Calculated properties

## monoclinic Na2(O2)Br in C2/c, no. 15
r²SCAN+rVV10 results
shear modulus: 9 GPa
Young's modulus: 26 GPa

## spinel ZnGa2O4 in Fd-3m
r²SCAN+rVV10 results
shear modulus: 87 GPa
Young's modulus: 229 GPa
lab value: Young's modulus 227 GPa (polycrystal)